Computed values

Within PBEsol, SrAu2Si2 in I4/mmm, No. 139 is found to have a phonon-limited resistivity at 300 K along the best direction of 11.52 μΩ cm, a ratio of the highest to the lowest resistivity by direction of 1.57, a phonon-limited resistivity at 77 K by Ziman's formula of 2.72 μΩ cm, a rise of the phonon-limited resistivity with temperature at 300 K of 0.36 % per K, a Drude lifetime of the electrons at 300 K of 10.2 fs and a plasma energy in PBEsol of 5.63 eV. MgPt2Zn in P4/mmm was studied in PBEsol, where its phonon-limited resistivity at 300 K along the best direction equals 2.92 μΩ cm, its ratio of the highest to the lowest resistivity by direction equals 1.27, its phonon-limited resistivity at 77 K by Ziman's formula equals 0.64 μΩ cm, its rise of the phonon-limited resistivity with temperature at 300 K equals 0.35 % per K, its Drude lifetime of the electrons at 300 K equals 29.3 fs and its plasma energy in PBEsol equals 7.01 eV. Within PBEsol, TiOsB in P-62m is found to have a phonon-limited resistivity at 300 K along the best direction of 32.69 μΩ cm, a ratio of the highest to the lowest resistivity by direction of 2.22, a phonon-limited resistivity at 77 K by Ziman's formula of 2.88 μΩ cm, a rise of the phonon-limited resistivity with temperature at 300 K of 0.45 % per K, a Drude lifetime of the electrons at 300 K of 14.5 fs and a plasma energy in PBEsol of 2.56 eV. Ca2N in R-3m was studied in PBEsol, where its phonon-limited resistivity at 300 K along the best direction equals 7.61 μΩ cm, its ratio of the highest to the lowest resistivity by direction equals 15.94, its phonon-limited resistivity at 77 K by Ziman's formula equals 1.01 μΩ cm, its rise of the phonon-limited resistivity with temperature at 300 K equals 0.41 % per K, its Drude lifetime of the electrons at 300 K equals 61.2 fs and its plasma energy in PBEsol equals 2.69 eV. In the lab, Ca2N (R-3m) shows a plasma energy of 2.78 eV (Drude-Lorentz fit to reflectivity). Within PBEsol, AuCu3-type YIn3 in Pm-3m is found to have a phonon-limited resistivity at 300 K along the best direction of 12.78 μΩ cm, a ratio of the highest to the lowest resistivity by direction of 1.00, a phonon-limited resistivity at 77 K by Ziman's formula of 2.49 μΩ cm, a rise of the phonon-limited resistivity with temperature at 300 K of 0.35 % per K, a Drude lifetime of the electrons at 300 K of 9.2 fs and a plasma energy in PBEsol of 6.44 eV. Within PBEsol, Zr2N in P42/mnm, No. 136 is found to have a phonon-limited resistivity at 300 K along the best direction of 14.17 μΩ cm, a ratio of the highest to the lowest resistivity by direction of 2.26, a phonon-limited resistivity at 77 K by Ziman's formula of 2.27 μΩ cm, a rise of the phonon-limited resistivity with temperature at 300 K of 0.42 % per K, a Drude lifetime of the electrons at 300 K of 13.3 fs and a plasma energy in PBEsol of 4.04 eV. Pt2InBi in P-6m2, No. 187 was studied in r2SCAN, where its phonon-limited resistivity at 300 K along the best direction equals 9.34 μΩ cm, its ratio of the highest to the lowest resistivity by direction equals 2.56, its phonon-limited resistivity at 77 K by Ziman's formula in r2SCAN equals 2.48 μΩ cm, its rise of the phonon-limited resistivity with temperature at 300 K in r2SCAN equals 0.34 % per K, its Drude lifetime of the electrons at 300 K in r2SCAN equals 10.6 fs and its plasma energy in r2SCAN equals 6.29 eV. CaPb in P4/mmm, No. 123 was studied in PBEsol, where its phonon-limited resistivity at 300 K along the best direction equals 12.20 μΩ cm, its ratio of the highest to the lowest resistivity by direction equals 3.18, its phonon-limited resistivity at 77 K by Ziman's formula equals 3.59 μΩ cm, its rise of the phonon-limited resistivity with temperature at 300 K equals 0.34 % per K, its Drude lifetime of the electrons at 300 K equals 7.9 fs and its plasma energy in PBEsol equals 6.26 eV. CoIrB2 in P-6m2, No. 187 was studied in PBEsol, where its phonon-limited resistivity at 300 K along the best direction equals 6.78 μΩ cm, its ratio of the highest to the lowest resistivity by direction equals 1.52, its phonon-limited resistivity at 77 K by Ziman's formula equals 1.00 μΩ cm, its rise of the phonon-limited resistivity with temperature at 300 K equals 0.416 % per K, its Drude lifetime of the electrons at 300 K equals 28.1 fs and its plasma energy in PBEsol equals 4.45 eV. Within PBEsol, TiIn in P4/mmm, No. 123 is found to have a phonon-limited resistivity at 300 K along the best direction of 13.46 μΩ cm, a ratio of the highest to the lowest resistivity by direction of 2.25, a phonon-limited resistivity at 77 K by Ziman's formula of 2.20 μΩ cm, a rise of the phonon-limited resistivity with temperature at 300 K of 0.37 % per K, a Drude lifetime of the electrons at 300 K of 16.7 fs and a plasma energy in PBEsol of 4.21 eV. SrLaTe2 in P4/nmm, No. 129 was studied in PBEsol, where its phonon-limited resistivity at 300 K along the best direction equals 35.65 μΩ cm, its ratio of the highest to the lowest resistivity by direction equals 26.53 and its resistivity at 300 K of a square wire 8 nm wide equals 60.5 μΩ cm. Within r2SCAN, Pd2PtTl3 in Cccm, No. 66 is found to have a phonon-limited resistivity at 300 K along the best direction of 11.60 μΩ cm.